Pb2OF2 [P42/nmc]; r²SCAN; heat of formation -2.05 eV per atom
ZrNF [P21/c]; r²SCAN; heat of formation -2.84 eV per atom
SrFeIrO6 [P312]; r2SCAN+U; heat of formation -1.58 eV per atom
UIBr3 [C2/m]; r2SCAN+rVV10; heat of formation -1.47 eV per atom; vs expt.: UIBr3 (phase not stated): formation enthalpy = -177.1 kcal/mol (298 K)
Ba2LaTaO6 [P21/c]; r²SCAN; heat of formation -3.38 eV per atom
TiVO4 [Pmn21]; r2SCAN+U; heat of formation -2.85 eV per atom
B2 SnTe; r2SCAN+rVV10; heat of formation 0.00 eV per atom; vs expt.: SnTe (Fm-3m): formation enthalpy = -60.67 kJ/mol (298 K, mass spectrometry of the vapour)
Sm3AgSiS7 [P63]; r²SCAN; heat of formation -1.75 eV per atom